Calculated properties

NiSe, freestanding sheet, ε_biax = +4% in plane by PBE+SOC -> N(E) within ~0.2 eV of E_F 1.089 states/eV per atom
HgGeSe2 (Pmn21), +2.4% biaxial strain in the (001) plane by GW (G0W0 from PBE) (remark: doubtful) -> theoretical band gap 0.80 eV
monoclinic SbP₄TaO₁₀ (Pc), biaxial ε_∥ = -0.5%, (010) plane by PBE -> distance from O to its farthest first-shell neighbor 2.062 Å, lattice strain perpendicular to the (010) planes 0.435 %
Li2NiW2O8 (P-1), -1.5% biaxial strain in the (010) plane, other dimensions held by PBE -> theoretical band gap 1.20 eV
monoclinic AlGa₃N₄ (Pm), uniaxial strain ∥ [010]: +2.4%, transverse dimensions constant by vdW-DF-C09 -> theoretical band gap 2.29 eV [observed: Al0.25Ga0.75N (alloy, amorphous): optical gap = 4.1 eV (film, from transmission cutoff near 300 nm, UV-visible transmission)]
monoclinic ZrWS₄ (C2) by MS2 (remark: doubtful: it includes the strain energy of another functional's geometry) -> ΔE vs. I-4 order -77.28 meV/atom
hexagonal B₃V₃N₈ (P-6), under uniaxial strain of -1.5% in the [1-100] direction by r2SCAN -> atomic volume 9.6 Å3/atom
AgCrSe2 (R3m), +1% biaxial strain in the (0001) plane, other dimensions held by PBE0 -> theoretical band gap 1.55 eV [observed: unstrained AgCrSe2 (ordered layered phase, R3m): band gap = 0.5 eV (single crystal, optical conductivity from reflectivity)]
rhombohedral WTiCN (R3m) by r2SCAN -> N(E) within ~0.2 eV of E_F 0.316 states/eV per atom, average v_F 6.419 10⁵ m/s
tetragonal HfO₂, at a pressure of 6 GPa by PET-OMat-S+D3(BJ) (machine-learned potential) -> atomic volume 10.7 Å3/atom [observed: HfO2 (P21/c) at ambient pressure: volume = 11.53 Å³/atom (diffraction)]
rhombohedral Sc₂Y₃N₅ (R-3m) by PET-OMAD-S+D3(BJ) (machine-learned potential) -> single-crystal elastic constant C44 146.9 GPa
cubic RuFe₇ (Im-3m) by PBE -> N(E) within ~0.2 eV of E_F 1.010 states/eV per atom, DOS spin polarization near E_F 42.03 %, highest spin moment of any atom 2.384 Bohr magnetons
cubic Laves phase PbAu₂ by revPBE -> atomic volume 22.9 Å3/atom [observed: volume = 20.75 Å³/atom (diffraction)]
In6Te2Se3S (Cm) by PET-OMAD-S+D3(BJ) (machine-learned potential) -> atomic volume 28.9 Å3/atom
Pb5ZnS4Se2 (Amm2) by LDA -> N(E) within ~0.4 eV of E_F 0.118 states/eV per atom
tetragonal ZrHfO₄ (P-4m2), +2.4% (001) biaxial strain, out-of-plane dimension fixed by BLYP -> total energy per atom referenced to zero strain 20.92 meV/atom, mean biaxial stress (tension positive) 11.56 GPa